AgK2Cl3 (I4/mmm) was studied in PET-OMat-S (machine-learned potential), where its V/N equals 28.8 Å^3/atom.
Within rVV10, GeS2 (P4_2/nmc) is found to have a V/N of 22.5 Å^3/atom. When GeS2 (I-42d) is measured, the volume is 22.88 Å³/atom (diffraction).
Si7C (P-43m) was studied in LAK, where its density of states N(E) averaged over approximately E_F ± 0.4 eV equals 0.024 states/eV per atom.
Within MACE-MPA-0 (machine-learned potential), the (100) facet of FeB2 (Pnma) (film 4.8 angstroms in thickness) is found to have an E_surf of 1.82 J/m^2.
Within r2SCAN meta-GGA, ZrHf4CN4 (Imm2) is found to have a crystallographic density D_x of 12.29 g/cm³, an average nearest-neighbor distance ⟨d_NN⟩ of 2.252 Å, a lattice parameter a of 3.222 Å, a b of 4.550 Å, a cell parameter along the c axis of 16.10 Å and a mean N–neighbor distance (6 nearest neighbors) of 2.279 Å.
Within r2SCAN meta-GGA, Hg on the Ga site (Hg(Ga)) (next to 3 As and 1 Sb) in GaIn2SbAs2 (P3m1) (1 in every 6 substituted) is found to have a calculated gap between the highest occupied and lowest unoccupied levels of 0.000 eV.
The (110) surface of AlSb (F-43m) (4.4 Å film) was studied in DFT (PBEsol), where its VBM depth below vacuum equals 5.16 eV. Measurements on it find an ionisation energy of 5.22 eV ((110) face).
Within revTPSS, B2 ScAg (Pm-3m) (remark: doubtful: the average over energy may be far from the value at the Fermi level itself, and can even change the other way) is found to have a density of states N(E) averaged over approximately E_F ± 0.4 eV of 0.952 states/eV per atom.
Within r2SCAN meta-GGA, the (100) surface of tetragonal ZrOS (P4/nmm) (5.4 Å film) is found to have an electron affinity of 3.93 eV.
Within DFT (PBE), Cl on the S site (Cl(S)) (next to 3 Re) in Re3MoS4Te4 (R3m) (1 in every 8 substituted) (remark: doubtful: it includes the strain energy of another functional's geometry) is found to have a ΔE_sub of 1.42 eV.
Neutral antisite Sn on the Cd sublattice (Sn(Cd)) in SnCdBaH2 (P3m1) (40-atom supercell) was studied in r2SCAN meta-GGA, where its density of states N(E) averaged over approximately E_F ± 0.4 eV equals 0.127 states/eV per atom.
Within PBE+D3(BJ), NbMoS4 (P-6m2) (-1.2% biaxial strain in the (0001) plane) is found to have a lattice parameter a of 3.187 Å and a cell parameter along the c axis of 12.00 Å.